Computed values

WC gives MgCaO2 (space group R-3m, rhombohedral) a theoretical smallest direct gap of 4.364 eV.

PBE+D3(BJ) gives Bi4Sb2Te9 (space group C2/m) (remark: doubtful: the gap is so narrow that the bands may be crossed or inverted) a theoretical smallest direct gap of 0.141 eV.

rVV10 predicts that WMoS4 (space group P-6m2) has a theoretical band gap of 0.8 eV. When WMoS4 (alloy, P63/mmc) is measured, the band gap is 1.4 eV (photoluminescence at ambient conditions).

SCAN predicts that CuPt-ordered InGaSb2 (space group R3m) (remark: doubtful: it includes the strain energy of another functional's geometry) has a formation energy of -0.1 eV/atom.

PBEsol gives Pt2Mo-type VNi2 (space group Immm) (-1% biaxial strain in the (100) plane) (remark: doubtful: the average over energy may be far from the value at the Fermi level itself, and can even change the other way) a density of states within about 0.2 eV of the Fermi level of 0.868 states/eV per atom.

r²SCAN gives SnSi11 (space group P3m1, trigonal) (ε_biax = -0.75% in the (0001) plane) a volume of 21 Å³/atom.

PBE gives AgCrTe2 (space group R3m, rhombohedral) (ε_biax = +3% in the (0001) plane) (remark: without LO-TO splitting) a highest zone-center phonon of 206 cm-1.

GW (G0W0 from PBE) predicts that AlAs (aluminum arsenide) (at 3 gigapascals) has a theoretical band gap of 2.0 eV. Experiment gives AlAs (F-43m) at ambient pressure a band gap of 2.16 eV.

HSE06@PBE gives In2GaYN4 (space group Pm, monoclinic) (+2% [001] uniaxial strain) a theoretical band gap of 1.6 eV.

AM05 predicts that Pb2ZrTiO6 (space group R3m) (-3% uniaxial strain along [0001], other dimensions held) has a hole mass (harmonic mean over directions) of 0.543 m_e.

PBE predicts that 2H-ScCuO2 (space group P63/mmc) (+1.6% biaxial strain in the (0001) plane) has a lattice constant a of 3.301 Å, a lattice constant c of 11.37 Å, a density of 4.350 g/cm³, a mean distance to the nearest neighbour of 1.919 Å, a shortest distance from Sc to its first shell of neighbours of 2.152 Å and a longest distance from Sc to its first shell of neighbours of 2.152 Å. Measurements on unstrained ScCuO2 (P63/mmc) find a = 3.217, c = 11.405 Å (200 K, diffraction).

r²SCAN predicts that 2H-gallium antimonide (+1.2% [11-20] uniaxial strain) has an energy relative to the unstrained cell of 1.072 meV/atom and a uniaxial stress, positive in tension of 1.058 GPa.

MACE-MPA-0 (machine-learned potential) gives FeCr2S2Se2 (space group C2/m, monoclinic) (ε_biax = +1.6% in the (001) plane, all other strains zero) an energy relative to the unstrained cell of 3.249 meV/atom and a mean in-plane stress, positive in tension of 1.838 GPa.

PET-OMat-S (machine-learned potential) predicts that MnP-type NiSi (space group Pnma) (-0.8% biaxial strain in the (001) plane) (remark: doubtful: it relaxed to a cell whose proportions differ from the given one's by over 8%) has an energy relative to the unstrained cell of 1.282 meV/atom and a mean in-plane stress, positive in tension of -2.160 GPa.

PBE+D3(BJ) predicts that AlGa3B4N4P4 (space group P-6m2, hexagonal) (in the AlGa3B4N4As4 lattice) (remark: doubtful: the gap is so narrow that the bands may be inverted) has a hole mass (harmonic mean over directions) of 1.165 m_e.

PBEsol gives tetragonal zirconia (ε_biax = +0.75% in the (110) plane) an energy relative to the unstrained cell of 1.461 meV/atom and a mean in-plane stress, positive in tension of 2.965 GPa.